First-principles data

[r2SCAN+rVV10] BaPr3Cu4 [P3m1]: formation energy = -0.1 eV/atom
[r2SCAN with independent particles and HSE06's gap, where absorption reaches 1 per μm] MgAgLiGeTe4 [I-4, tetragonal], gap: HSE06, wavelength: 248, thickness: 500 (remark: by direct transitions alone, 0.21 eV above the indirect gap): E(α = 1 μm⁻¹) = 1.78 eV
[HSE06] ordered Ga0.2Al0.8As [P21, monoclinic]: volume per atom = 23 A^3/atom
[r2SCAN+U] CuCsO2 [Cmcm, orthorhombic], temperature: 300: lattice thermal conductivity along the c axis at room temperature (BTE, r2SCAN+U) = 12.03 W/m·K
[r2SCAN] Cr4NiTe4 [P-43m, cubic]: magnetization M = 1.8 μB/atom
[r2SCAN] PtRu4Re3 [P-6m2, hexagonal]: modulus of elasticity in shear = 215 GPa, E-modulus = 537 GPa
[PBE0] ZrRbF5 [P-1, triclinic] (remark: without LO-TO splitting): highest optical phonon frequency at Γ = 586 cm^-1
[r2SCAN] Ba2Ni2Cu [Cm]: modulus of elasticity in shear = 11 GPa, E-modulus = 28 GPa
[r2SCAN+rVV10] SnGa4Sb2Se [I-42m, tetragonal]: volume per atom = 27 A^3/atom
[r2SCAN] DyCsSb2Te5 [Pnma, orthorhombic]: formation energy = -0.8 eV/atom
[PBE0] Sr2Br3F13 [P-1]: volume per atom = 20 A^3/atom
[r2SCAN] vysotskite (palladium sulfide) [P42/m, tetragonal]: formation energy = -0.5 eV/atom [experiment: formation enthalpy -75 kJ/mol]
[r2SCAN] GaNi [P6/mmm, hexagonal]: formation energy = -0.4 eV/atom [experiment: GaNi (Pm-3m): formation enthalpy -89.81 kJ/mol (powder, 298 K, direct synthesis calorimetry)]
[r2SCAN+DMFT at 600 K] Re2CrBa4LiO12 [R-3m, rhombohedral], double counting: following, bands: r2scan, kelvin: 600: relative change in resistivity for a tenfold reduction in the assumed scattering rate = 57 %
[r2SCAN+rVV10] HgAuAg [P3m1, trigonal]: density = 15.10 g/cc, E_compound − E_competing phases = 76 meV per atom, atomization energy per atom = 2.55 eV/atom, total density of states (TDOS) at EF = 0.24 per eV per atom
[r2SCAN] dimolybdenum boride [Cmcm, orthorhombic]: density = 9.24 g/cc, E_compound − E_competing phases = 21 meV per atom, atomization energy per atom = 6.15 eV/atom, total density of states (TDOS) at EF = 0.38 per eV per atom [experiment: Mo2B (tetragonal, I4/mcm): density 9.26 g/cm³]
[r2SCAN+rVV10, for the best-conducting or the mean polarisation] LaSr7Si16 [Cmmm, orthorhombic]: lowest plasmon energy for the electric field along the most conductive direction or averaged over directions = 13.59 eV
[r2SCAN+DMFT at 600 K, paramagnetic, with an assumed rate for phonons] V2IrO6 [P21/c, monoclinic], double counting: following, bands: r2scan, kelvin: 600: ρ_DMFT(600 K) = 779 μΩ-cm
[Boltzmann equation in the hybrid HSE06] La2O4 [C2/m, monoclinic]: off-diagonal fraction κOD/κL at room temperature from phonon Boltzmann transport at the HSE06 level = 2.42 %, ratio of maximum to minimum directional lattice thermal conductivity at room temperature from the Boltzmann transport equation with HSE06 = 1.55, κL along the lowest-κ direction at room temperature (HSE06, BTE) = 5.94 W/m·K, HSE06-BTE average phonon linewidth normalized by frequency at room temperature = 2.16 %, orientation-averaged phonon thermal conductivity at room temperature calculated with the HSE06 hybrid functional = 7.9 W/m·K
[r2SCAN] ZnAlAsSe [R3m]: bulk modulus = 70 GPa
[Boltzmann equation in PET-MAD, on a structure that the potential relaxed and DFT didn't] TiGe2O6 [P42/mnm, tetragonal], temperature: 300: relative coherence contribution to the lattice thermal conductivity at room temperature (BTE, machine-learned potential) = 3.75 %, fractional four-phonon scattering rate Γ4/Γ_tot of heat-carrying phonons at room temperature from the Boltzmann transport equation (BTE) using an ML interatomic potential = 3.7 %, mean free path above which phonons carry half of the heat at room temperature (Boltzmann transport, machine-learned potential) = 49.7 nm, κ_lat (a axis, 300 K, MLIP-BTE) = 17.81 W/m·K, κ_lat along the b axis at room temperature from the phonon Boltzmann equation with a machine-learned potential = 17.81 W/m·K, c-axis lattice thermal conductivity at room temperature from the Boltzmann transport equation with a machine-learned potential = 23.85 W/m·K
[r2SCAN, with independent particles] Sr2AuSi3 [P6/mmm]: imaginary refractive index k of the film at 365 nm = 2.26, 365 nm refractive index (RI) of the film = 2.91
[strained cells' stresses (r2SCAN+rVV10)] SnPb2GeTe4 [Cm, monoclinic], temperature: 600, bands: hse06, carriers: electrons, doping: 19: AMSET input longitudinal modulus = 63 GPa
[r2SCAN] Ru2TiGe [Fm-3m], temperature: 300 (remark: without scattering by electrons): lattice thermal conductivity along the most conductive direction at room temperature (BTE, r2SCAN) = 26.29 W/m·K, κL (avg., isotopically pure, 300 K, r2SCAN-BTE) = 33.48 W/m·K, lattice thermal conductivity along the a axis at room temperature from the Boltzmann transport equation with r2SCAN = 26.29 W/m·K, lattice thermal conductivity along the b axis at room temperature (BTE, r2SCAN) = 26.29 W/m·K, phonon thermal conductivity along the c axis at room temperature from r2SCAN Boltzmann transport calculations = 26.29 W/m·K [experiment: thermal conductivity 11.2 W/(m K) (polycrystal, 300 K, less the electrons' part, PPMS thermal transport)]
[r2SCAN] Na4Al4Ge12Si7 [I-43m]: bulk modulus = 66 GPa
[r2SCAN, with independent particles] NbInO3 [Fd-3m, cubic]: imaginary refractive index k of the film at 248 nm = 2.09, 248 nm refractive index (RI) of the film = 2.03
[rev-vdW-DF2] Hf2SrO2N2 [R-3m, rhombohedral]: volume per atom = 15 A^3/atom
[r2SCAN] Cs2GeCl3F (201) surface [Pnma, orthorhombic]: E_surf = 0.1 J m⁻²
[r2SCAN+rVV10] HfMgSe2 [P63/mmc, hexagonal], temperature: 300: lattice thermal conductivity along the most conductive direction at room temperature (BTE, r2SCAN) = 10.57 W/m·K, κL (avg., isotopically pure, 300 K, r2SCAN-BTE) = 10.53 W/m·K, Γ_4ph/Γ_total of heat-carrying phonons at room temperature (r2SCAN, BTE) = 4.9 %, MFP below which phonons contribute 50% of κ_lat at room temperature (r²SCAN, BTE) = 48.1 nm, lattice thermal conductivity along the a axis at room temperature from the Boltzmann transport equation with r2SCAN = 9.75 W/m·K, lattice thermal conductivity along the b axis at room temperature (BTE, r2SCAN) = 9.75 W/m·K
[r2SCAN+rVV10] Sn2Li2Te3 [R-3m, rhombohedral] (remark: without LO-TO splitting): highest optical phonon frequency at Γ = 293 cm^-1
[a learned potential, on a structure that the potential relaxed and DFT didn't] Rh2Li3 [P63/mmc, hexagonal]: MLIP-relaxed volume (no DFT relaxation) = 13.79 A^3/atom, MLFF formation energy E_form of the MLFF-optimised structure without DFT re-optimisation = -0.082 eV/atom, machine-learned force field energy above the hull of competing phases (MLFF-optimised geometry, not optimised by DFT) = 17 meV per atom
[r2SCAN+rVV10] InPd [P63/mmc, hexagonal]: density = 9.22 g/cc, E_compound − E_competing phases = 99 meV per atom, atomization energy per atom = 4.03 eV/atom, total density of states (TDOS) at EF = 0.34 per eV per atom